We ran HSE06+D3(BJ) on CS₁₄ (space group R3̄m) (at a pressure of 3 GPa) (remark: without LO-TO splitting) and found that its highest Γ-point phonon frequency is 1562 cm⁻¹.
When In₂AlP₃ (indium aluminum phosphide) (space group I4/mmm) is calculated with r2SCAN, the crystallographic density Dx is 5.015 g/cm^3, the ⟨dNN⟩ is 2.609 Å, the length of lattice vector a is 3.793 Å, the c-axis lattice parameter is 16.09 Å and the mean P-site bond distance (CN = 6) is 2.684 Å.
When the Mn-Au-Al compound MnAu₂Al (space group Pmmm) (constrained to the MnAu₂Ga lattice) is calculated with r2SCAN, the density of states within about 0.4 eV of the Fermi energy is 0.376 states/eV per atom and the maximum site-projected spin moment is 4.099 μ_B.
When the Ag-In-Ga compound AgInGa₅ (space group P4/mmm) ((110) biaxial strain, ε = +1.2%) is calculated with PBEsol, the calculated bandgap is 0.0 eV.
When antiperovskite Ba₃SnO ((001) biaxial strain, ε = +1.5%) is calculated with r2SCAN, the average volume per atom is 33 Å^3/atom. Measurements on unstrained Ba3SnO (Pm-3m) find a volume of 32.34 Å³/atom (diffraction).
We ran r2SCAN on YSc₂AlN₄ (yttrium scandium aluminum nitride) (space group Pmmm) and found that its lowest optical phonon frequency at Γ (imaginary shown as negative) is -201.8 cm⁻¹.
When K₂SiAsP (space group Ima2) (-2.4% strain along [001], no Poisson relaxation) is calculated with r2SCAN, the calculated direct band gap is 1.841 eV.
When Cr₄Zn₂CAs (space group P3̄m1) is calculated with BLYP, the net magnetization is 0.0 μ_B/atom.
When K₂SnF₆ (potassium hexafluorostannate) (space group Fm3̄m) is calculated with r2SCAN, the average volume per atom is 16 Å^3/atom.
We ran PET-OMAD-S (machine-learned potential) on Ba₄N₂HCl (space group R3̄m) and found that its average volume per atom is 25 Å^3/atom.
We ran HSE06 on RbPrO₂ (rubidium praseodymium oxide) (space group R3̄m) and found that its calculated bandgap is 0.0 eV.
When Ta4Al3 (space group I4/mmm) is calculated with PBEsol, the average volume per atom is 17 Å^3/atom.
When C₁₈H₄Cl₄P₄S₄ (space group P1̄) is calculated with DD-RSH-CAM (remark: doubtful: the cells may differ in a second way, such as a distortion that only some of them made, so their differences needn't come from the stated change), the calculated bandgap is 2.4 eV.
We ran HSE06 on HfPd2Al (space group P63/mmc) (remark: doubtful: it includes the strain energy of another functional's geometry) and found that its E_f is -1.0 eV atom⁻¹.
When ilmenite zinc metastannate ([0001] axis strained uniaxially by -0.5%) is calculated with r2SCAN, the average electron effective mass is 0.22 m0.
We ran HSE12s on YOs₃B₂ (yttrium osmium boride) (space group P6/mmm) and found that its average volume per atom is 13 Å^3/atom.
When GeSi5 (space group P-3m1) (-1% uniaxial strain along [0001]) is calculated with r2SCAN (remark: without LO-TO splitting), the highest Γ-point phonon frequency is 519 cm⁻¹.
When the Ta-Co compound TaCo (space group Pmma) is calculated with HSEsol+SOC, the density of states within about 0.4 eV of the Fermi energy is 0.702 states/eV per atom.
When InPO₄ (indium phosphate) (space group P6₂22) is calculated with WC (remark: doubtful: it includes the strain energy of another functional's geometry), the E_f is -1.9 eV atom⁻¹.
When CuAlSeS (space group P4̄) is calculated with PBEsol, the calculated bandgap is 1.4 eV.
We ran vdW-DF-cx on Lu2AlNbO7 (space group Cm) (+1.6% biaxial strain in the (001) plane, other dimensions held) and found that its calculated direct band gap is 3.992 eV.
We ran PET-OMat-S (machine-learned potential) on InGa₅B₂P₈ (space group R3m) (remark: without LO-TO splitting) and found that its highest Γ-point phonon frequency is 706 cm⁻¹.
We ran r2SCAN on the Ta-Nb-Mo-Al compound TaNb₃Mo₃Al (space group R3) ((112̄0) biaxial strain, ε = -1.5%) and found that its c-axis lattice parameter is 8.739 Å, its crystallographic density Dx is 9.728 g/cm^3, its ⟨dNN⟩ is 2.608 Å, its d_min(Mo–first shell) is 2.518 Å, its maximum distance from Mo to its first-shell neighbors is 3.188 Å and its relative change in the (112̄0) interplanar spacing is 1.410 %.
We ran HSE06 on the Mg-Zr-Co-In compound MgZrCoIn (space group P4₂22) and found that its calculated bandgap is 0.0 eV.
When Ag2Cu3 (space group R-3m) (on the lattice of Rh2Cu3) is calculated with PBEsol, the density of states within about 0.2 eV of the Fermi energy is 0.275 states/eV per atom, the G_VRH is 61.91 GPa, the Young's modulus E in the Hill approximation is 170.4 GPa, the c11 is 346.9 GPa, the c12 is 192.3 GPa and the c13 is 160.7 GPa.
We ran r²SCAN+D3(BJ) on Ar (argon) (space group Fm3̄m) (at a pressure of 4.5 GPa) and found that its average electron effective mass is 0.47 m0. When Ar (solid, Fm-3m) at ambient pressure is measured, the electron mass is 0.5 m_e (from Wannier series of Xe impurity, impurity exciton spectra).
We ran r2SCAN on the Ba-Co-Bi compound BaCoBi₂ (space group Cmcm) (AFM, alternating (100) planes) (remark: doubtful: the run may have ended in a false, metastable or unconverged electronic or spin state) and found that its average volume per atom is 29 Å^3/atom.
When CaIrO3-type ferric oxide is calculated with PBEsol, the net magnetization is 1.2 μ_B/atom. As measured, Fe2O3 (γ) has a saturation moment per atom of 0.472 μB (4.2 K).
We ran HSE06 on WPt₂S₄Se₂ (space group P3m1) and found that its calculated bandgap is 0.0 eV.
When CsInZnF6 (space group P312) is calculated with r2SCAN, the calculated bandgap is 5.0 eV.
When TlAgMnSnCl₆ (space group R3) is calculated with LDA, the maximum site-projected spin moment is 4.170 μ_B.
We ran HSE06+BSE on TlZnCdBO₃Cl₂ (space group R3) (at a pressure of 0.5 GPa) and found that its exciton binding energy (lowest direct state) is 1.016 eV, its energy of the lowest optically active exciton is 4.082 eV and its index of refraction at 589 nm (excitons included) is 1.913.